Simulation summary

## alpha-Si3N4 (P31c)
LDA results
volume: 10.3 Å³/atom
expt.: volume = 10.49 Å³/atom (diffraction)

## monoclinic ordered W0.5Mo0.5O3 (Pm), (001) plane strained biaxially by -1%
rev-vdW-DF2 results
longest distance from Mo to its first shell of neighbours: 2.063 Å
strain normal to the (001) plane: 1.670 %

## cubic CaB6 (Pm-3m)
PET-MAD-S 1.6 (machine-learned potential) results
formation energy: -0.49 eV/atom
expt.: formation enthalpy = -28.6 kcal/mol (298 K)

## cubic YPdZnAl (F-43m)
PBE results
density: 6.529 g/cm³
mean distance to the nearest neighbour: 2.875 Å
lattice constant a: 6.640 Å
mean distance from the Y site to its 8 nearest neighbours: 2.875 Å

## tetragonal BaLiTeF (P4/nmm), -2.4% biaxial strain in (110), no Poisson relaxation
PBE0@PBE results
calculated smallest direct gap: 4.033 eV

## RuCoNiSi6 (Imm2)
PBEsol results
volume: 13.5 Å³/atom

## monoclinic Ni2Cu13Sb12 (C2)
PBE results
largest spin moment on one atom: 0.000 μB

## rhombohedral CrMoC2 (R-3m)
PBEsol results
calculated band gap: 0.00 eV